Simulation summary

compound & symmetry & system & functional & remark & result & expt. \\
\hline
cubic double perovskite Sr$_2$AlNbO$_6$ & - & - & r2SCAN & - & E$_f$ -3.31 eV atom⁻¹ & - \\
orthorhombic yttrium gallium sulfide (Y$_2$GaS) & No. 63 & neutral vacancy on the Y sublattice ($\mathrm{V_{Y}}$), Y-rich limit & r2SCAN+rVV10 & - & energy of formation 2.38 eV & - \\
orthorhombic indium oxide (In$_2$O$_3$) & No. 62 & - & HSE06 & - & smallest HSE06 direct gap between the first and second conduction bands near the band edge (up to 5 eV) 1.84 eV & - \\
orthorhombic rubidium mercury selenide (Rb$_2$HgSe$_2$) & No. 72 & (100)-oriented surface & r2SCAN+rVV10 & - & surface energy 0.29 J m-2 & - \\
(001) monoclinic Cu$_2$NiSiO$_5$ surface & No. 12 & - & r2SCAN+U & - & surface energy 0.79 J m-2 & - \\
Te2Se & P63mc & - & r2SCAN+D4 & - & bulk modulus 26 GPa & - \\
triclinic intermetallic La$_{27}$Pt$_{17}$Cu & No. 1 & - & r2SCAN & - & E$_f$ -1.00 eV atom⁻¹ & - \\
Zr2Si & I4/mcm & (312) surface & PBEsol & - & surface energy 2.23 J m-2 & - \\
(10-10) Mn5Si3-type Ti$_5$Si$_3$ surface & - & - & r2SCAN & - & surface energy 2.44 J m-2 & - \\
BaTa6O16 & Amm2 & - & r2SCAN & - & clamped-ion permittivity ε$_∞$ computed with the r2SCAN functional 5.04 & - \\
monoclinic Zn$_4$Ti$_5$GeO$_{16}$ & No. 8 & - & r2SCANh & - & calculated minimum direct band gap 3.48 eV; calculated fundamental gap including spin–orbit effects 3.40 eV; ρ 4.94 g/cc; decomposition energy ΔE$_d$ (compound minus competing phases) 59 meV per atom & - \\
Ba4Nb2WO12 & R-3m & - & a search for surface states (r2SCAN) & - & calculated total in-gap energy width of surface states 0.06 eV; calculated energy by which filled surface states extend into the bandgap 0.06 eV; calculated extent of unoccupied surface states into the band gap 0.00 eV & - \\
monoclinic SiAs & - & - & r2SCAN & - & sliding barrier ΔE$_{slide}$ 0.58 meV/Å^2; energy barrier for interlayer sliding at the more resistant gap if two exist 0.58 meV/Å^2 & - \\
trigonal niobium carbide (Nb$_2$C) & No. 164 & bismuth dissolved at low concentration & r2SCAN & - & E$_{sol}$(Bi_Nb) 3.86 eV; E$_{sol}$(Bi_Nb) at the solubility limit 3.86 eV; ΔV per Bi-for-Nb substitution 6.1 Å³; Bi_Nb–vacancy binding energy 2.01 eV & - \\
monoclinic titanium nitride (Ti$_5$N$_2$) & No. 15 & - & r2SCAN & - & CO adsorption energy (r2SCAN) -4.257 eV & - \\
Y2In & Pnma & neutral Y vacancy & r2SCAN & - & change in total cell magnetization due to one vacancy -1.75 μ_B & - \\
monoclinic KNdGeS$_4$ & No. 4 & - & HSE06 & 4f levels left out & calculated band gap E$_g$ 3.41 eV & - \\
BaCu9Ge4 & I4/mcm & - & r2SCAN & - & volume per atom 14.7 Å³ per atom & volume = 14.91 Å³/atom (diffraction) \\
trigonal strontium magnesium nitride (SrMg$_2$N$_2$) & No. 164 & - & HSE06 & - & E$_f$ -0.71 eV atom⁻¹ & - \\
rutile NbO$_2$ & No. 136 & - & r2SCAN & - & bulk modulus 254 GPa & NbO2 (tetragonal, I41/a): bulk modulus = 234.19 GPa (296 K, isothermal, Hill average from single-crystal constants, ultrasonic pulse) \\
Mg2CdS3 & Fdd2 & - & r2SCAN & - & energy of the self-trapped hole level above the valence band maximum 1.22 eV; self-trapping energy E$_{ST}$ of a hole 0.05 eV & - \\
Ba8Bi15PO48 & P312 & gap: HSE06, wavelength: 589, thickness: 500 & r2SCAN with spin-orbit coupling, by independent particles and with the shift to HSE06's gap, where absorption reaches 1 per μm & 0.81 eV above the gap & photon energy at which the absorption coefficient reaches 1 μm⁻¹ with spin-orbit coupling 3.15 eV & - \\
orthorhombic LiCu$_2$PS$_4$ & No. 31 & - & r2SCAN & - & volume per atom 17.9 Å³ per atom & - \\
CaMgAl & Imma & (001) surface & r2SCAN & - & surface energy 0.85 J m-2 & - \\